Calculated properties

strontium zinc oxide (SrZnO2) (Pnma, #62)
functional: DFT (PBEsol)
calculated minimum direct energy gap: 2.165 eV
measured: SrZnO2 (Pnma): band gap = 3.95 eV (nanostructure, optical absorption edge)

wurtzite ZnO (P63mc), +1% uniaxial strain along [11-20]
functional: DFT (PBEsol)
lowest zone-center optical phonon frequency (negative if imaginary): 94.09 1/cm

rock-salt aluminum nitride
functional: DFT-LDA
remark: without LO-TO splitting
highest Γ-point phonon frequency: 479 1/cm
measured: AlN (F-43m): highest zone-centre phonon = 646 cm⁻¹ (film, infrared spectroscopic ellipsometry)

zinc-blende tin carbide
functional: DFT (PBEsol)
harmonic mean of the directional hole effective masses: 0.179 m0
Voigt–Reuss–Hill shear modulus: 88.24 GPa
E_VRH: 217.3 GPa
elastic constant C11: 210.0 GPa
elastic constant C12: 97.12 GPa